Calculated properties

Co₇MgO₈ (space group P3m1), ε_[0001] = -0.75%, uniaxial by rigid-ion Morse (force field) (remark: not the ground state) -> volume 12.0 Å3/atom
In2GaSb2Bi (space group Imm2) by PBEsol -> volume 33.7 Å3/atom
CoAu2Cu3 (space group P2/m), +0.5% biaxial strain in the (001) plane by PBE -> volume 14.0 Å3/atom
VHfO₄ (space group Pc), biaxially strained by -1% in the (001) plane by r²SCAN -> volume 10.4 Å3/atom
MgZnO2 (space group P-4m2) by PBE+D3(BJ) -> volume 12.0 Å3/atom
Al₂AsP (space group P4̄m2), ε_[001] = +1.5%, uniaxial by PBE -> volume 22.5 Å3/atom
Ir₄TiZr (space group F4̄3m) by PET-MAD-S 1.6 (machine-learned potential) -> volume 16.3 Å3/atom
TiNb2Se6 (space group R-3) by LDA -> volume 20.6 Å3/atom
Co₆MoW (space group P6̄m2), under an applied pressure of 15 GPa by PBE -> volume 11.0 Å3/atom
Ta₃ZrSi₂ (space group Pmc2₁) by PBEsol -> volume 16.6 Å3/atom
Sb₄S₃Te₃ (space group C2/m), biaxially strained by +2% in the (001) plane by optB86b-vdW -> volume 29.9 Å3/atom
HgMn₃STe₃ (space group P3m1) by PET-OMat-S (machine-learned potential) -> volume 30.6 Å3/atom
NbTaO₅ (space group P2₁/m), biaxially strained by -3% in the (001) plane by PBEsol -> volume 13.3 Å3/atom
CuPt-ordered In₂PAs by PBE+SOC -> volume 28.0 Å3/atom
ZrNbC2 (space group R-3m), +1.5% uniaxial strain along [0001] by PET-MAD-S 1.6 (machine-learned potential) -> volume 12.1 Å3/atom
GaInAsSb (space group P3m1), biaxially strained by -1.6% in the (101̄0) plane by SevenNet-l3i5 (machine-learned potential) -> volume 29.7 Å3/atom
yttrium(III) chloride (YCl₃) (space group P6₃/m), ε_[0001] = -2.4%, uniaxial by PBEsol -> volume 23.1 Å3/atom [observed: unstrained YCl3 (C2/m): volume 31.05 Å³/atom (diffraction)]
epsilon-cobalt monosilicide, biaxially strained by -0.5% in the (001) plane by PET-OMAD-S (machine-learned potential) -> volume 10.5 Å3/atom
In2AlPAs2 (space group Cm), at 1.5 GPa by PET-OMat-S (machine-learned potential) -> volume 25.7 Å3/atom
Cd₄TeSSe₂ (space group P3m1), biaxially strained by +1.5% in the (0001) plane by Stillinger-Weber (force field) -> volume 29.0 Å3/atom
Y2NiAlO6 (space group R-3), +2% biaxial strain in the (0001) plane by SevenNet-0 (machine-learned potential) -> volume 11.1 Å3/atom
Ge₂Sc₂Se₂Te₃ (space group Cm) by MACE-MPA-0 (machine-learned potential) -> volume 27.7 Å3/atom
rhombohedral BaTiO3 (space group R3m) by rigid-ion Morse (force field) (remark: doubtful) -> volume 12.8 Å3/atom [observed: volume 12.84 Å³/atom (diffraction)]
L10 PtCo by PBE -> volume 13.5 Å3/atom [observed: volume 13.34 Å³/atom (diffraction)]